First-principles data

We ran r2SCAN+rVV10 on K2SeBr2Cl4 (I4/m) and found that its mean atomic volume is 27.6 Å3/atom.
We ran r²SCAN on KAsH2 (C2) and found that its mean atomic volume is 21.2 Å3/atom.
When NaDyPbSn (P4mm) is calculated with r²SCAN, the mean atomic volume is 27.5 Å3/atom.
When TiSi2-type TiGe2 is calculated with r²SCAN, the mean atomic volume is 15.8 Å3/atom. Measurements on it find a volume of 15.97 Å³/atom (diffraction).